Simulation summary

Crystal	Symmetry	lab value	Functional	Volume per atom [A^3/atom]
Ca<sub>2</sub>LuSbO<sub>6</sub>	R-3	-	DFT-r2SCAN	13.0
KLi<sub>3</sub>Ni<sub>4</sub>F<sub>12</sub> (potassium lithium nickel fluoride)	Im-3	-	r2SCAN+U	10.7
KO<sub>4</sub>H<sub>4</sub>F	Pbca	-	DFT-r2SCAN	10.0
Pt-Zn compound Pt<sub>2</sub>Zn<sub>13</sub>	P-1	-	DFT-r2SCAN	14.5
K<sub>6</sub>H<sub>2</sub>ICl<sub>3</sub>	C2/m	-	r2SCAN+rVV10	30.8
CaMnTa<sub>2</sub>N<sub>4</sub> (calcium manganese tantalum nitride)	Cmcm	-	DFT-r2SCAN	11.4
Pd4Au5In	P-1	-	DFT-r2SCAN	16.6
Hf7Co2Sn2	Imm2	-	DFT-r2SCAN	20.4
BaMg<sub>2</sub>Ru<sub>2</sub>O<sub>7</sub> (barium magnesium ruthenium oxide)	I4/mmm	-	DFT-r2SCAN	11.4
ScHfSe<sub>3</sub> (scandium hafnium selenide)	C2/m	-	DFT-r2SCAN	23.4
La<sub>8</sub>Bi<sub>4</sub>AsTe<sub>3</sub>	R-3m	-	r2SCAN+rVV10	34.5
LaNpO<sub>2</sub>Cl<sub>2</sub>	P4mm	-	DFT-r2SCAN	19.0
CoRhSe<sub>4</sub> (cobalt rhodium selenide)	P2/m	-	r2SCAN+rVV10	18.5
Sc2HfZr5	I4mm	-	DFT-r2SCAN	23.5
Hf-Zr-Cu-Sn compound HfZrCu<sub>2</sub>Sn<sub>4</sub>	P4mm	-	DFT-r2SCAN	19.9
NdYI<sub>6</sub> (neodymium yttrium iodide)	C2	-	r2SCAN+rVV10	44.0
Er<sub>2</sub>SiBr<sub>2</sub>	P-3m1	-	r2SCAN+rVV10	27.6
Cu$_{2}$ErGaO$_{7}$Sr$_{2}$	Ima2	-	r2SCAN+U	12.9
Nb-Ni compound NbNi<sub>2</sub>	I4/mmm	-	DFT-r2SCAN	13.0
Ca2In2Bi3	C2/m	-	r2SCAN+rVV10	32.9
Ir-Pt-Ga compound IrPtGa<sub>4</sub>	I4<sub>1</sub>/amd	-	DFT-r2SCAN	17.2
Th-Sn compound Th<sub>5</sub>Sn<sub>4</sub>	P6<sub>3</sub>/mcm	volume = 28.83 Å³/atom (diffraction)	DFT-r2SCAN	29.9
Er-V-Ga compound ErV<sub>2</sub>Ga<sub>4</sub>	I4/mmm	volume = 16.22 Å³/atom (diffraction)	DFT-r2SCAN	16.3
Cr<sub>3</sub>(PO<sub>4</sub>)<sub>4</sub>	Cccm	-	r2SCAN+U+rVV10	13.5